Computed values

Ba2MgSi2O7 (C2/c)
functional: r²SCAN
position of the strongest infrared absorption band: 917 cm-1
integrated molar absorption coefficient of the strongest IR band: 1267 km/mol
total infrared absorption intensity: 7138 km/mol
highest LO frequency of the IR-active modes: 1054 cm-1

Nd4FeOS6 (P63mc, hexagonal)
functional: r2SCAN and HSE06
stiffness coefficient c11: 125 GPa
stiffness coefficient c12: 66.5 GPa
stiffness coefficient c13: 50.7 GPa
stiffness coefficient c33: 146 GPa
stiffness coefficient c44: 20.7 GPa

ordered Cs0.25K0.25Na0.5Li3SiO4 (I4/m, tetragonal), conduction electrons
functional: r2SCAN+SOC
thermopower S with 1e+18 carriers/cm³ at 300 K: -415 μV/K
thermopower S with 1e+19 carriers/cm³ at 300 K: -223 μV/K
thermopower S with 1e+20 carriers/cm³ at 300 K: -74 μV/K

ZnFeAlO4 (Imma, orthorhombic), at 300 K
functional: r2SCAN+U
a-axis κ_ph within one 100 nm crystallite: 10 W/(m·K)
b-axis lattice thermal conductivity of a single 100 nm grain: 10 W/(m·K)
intragranular κ_lat along the c axis (grain size 100 nm): 9.1 W/(m·K)

BaMnV2O8 (C2/m, monoclinic)
functional: HSE
electronic contribution to the dielectric constant: 4.23
index of refraction (n): 2.06
birefringence magnitude: 0.191
reflectivity below the band gap: 0.119
electronic polarisability: 21.6 Å³ per formula unit

Cu2MgSiSeS3 (Cm, monoclinic), conduction electrons
functional: r2SCAN+SOC
thermopower S with 1e+18 carriers/cm³ at 900 K: -512 μV/K
thermopower S with 1e+19 carriers/cm³ at 900 K: -321 μV/K
thermopower S with 1e+20 carriers/cm³ at 900 K: -183 μV/K
thermopower S with 1e+21 carriers/cm³ at 900 K: -134 μV/K

ordered Mg0.125Zn0.875O (Cm, monoclinic)
functional: r²SCAN
vibrational Helmholtz energy A_vib at 50 K: 61 meV per atom
vibrational Helmholtz energy A_vib at 100 K: 59 meV per atom
vibrational Helmholtz energy A_vib at 200 K: 49 meV per atom
vibrational Helmholtz energy A_vib at 298 K: 31 meV per atom
vibrational Helmholtz energy A_vib at 600 K: -61 meV per atom
vibrational Helmholtz energy A_vib at 1000 K: -239 meV per atom

ScInS3 (P21/m, monoclinic)
functional: r2SCAN+rVV10
V/N: 24.5 Å3/atom

zinc diselenite (Pbcn, orthorhombic)
functional: r²SCAN
electronic contribution to the dielectric constant: 3.88
ionic contribution to the dielectric constant: 7.44
index of refraction (n): 1.97
birefringence magnitude: 0.038
reflectivity below the band gap: 0.107
electronic polarisability: 12.6 Å³ per formula unit

BaP (P-62m, hexagonal)
functional: r2SCAN+rVV10
average phonon frequency of the Ba atoms: 87 cm-1
average phonon frequency of the P atoms: 206 cm-1

RbScHBP2O9 (P-1, triclinic)
functional: r²SCAN
highest LO frequency of the IR-active modes: 3712 cm-1

Ag2HgGeS4 (I-42m, tetragonal)
functional: r²SCAN
mean CLTE (1000 K): 5.8 ×10⁻⁶ K⁻¹
mean CLTE (1300 K): 5.9 ×10⁻⁶ K⁻¹

SrCoAs2O7 (P21/c, monoclinic)
functional: r2SCAN+U and HSE06
electronic contribution to the dielectric constant: 3.00
ionic contribution to the dielectric constant: 4.93
index of refraction (n): 1.73
birefringence magnitude: 0.015
reflectivity below the band gap: 0.072
electronic polarisability: 14.5 Å³ per formula unit

C12H6N4O2Zn (Pc, monoclinic)
functional: r2SCAN+rVV10 and r2SCAN
remark: signs depend on the cell's orientation
piezoelectric coefficient e31: 0.01 C/m2
piezoelectric coefficient e32: -0.10 C/m2
piezoelectric coefficient e33: 0.06 C/m2
piezoelectric coefficient e35: -0.05 C/m2

Sr2GeTe2S2 (P21/m, monoclinic)
functional: r2SCAN+SOC
remark: The undoped crystal's own electrons and holes change the coefficient by 10 μV/K or more up to 10¹⁸ per cm³ at 600 K and up to 10¹⁹ at 900 K, and the second set's often at heavier doping and lower temperature too. Those values hang on the gap, and on giving electrons and holes the same relaxation time. r2SCAN usually makes a gap too narrow. HSE06 gives these bands a gap of 0.99 eV
300 K intrinsic carrier concentration: 7.7e+13 cm⁻³
600 K intrinsic carrier concentration: 8.7e+16 cm⁻³
900 K intrinsic carrier concentration: 1.3e+18 cm⁻³

CsCdBr3 (P63/mmc)
functional: HSE
electronic contribution to the dielectric constant: 3.26
index of refraction (n): 1.80
birefringence magnitude: 0.041
reflectivity below the band gap: 0.082
electronic polarisability: 17.2 Å³ per formula unit
lab value: refractive index 1.76 (at 1000 nm, quoted in a review table)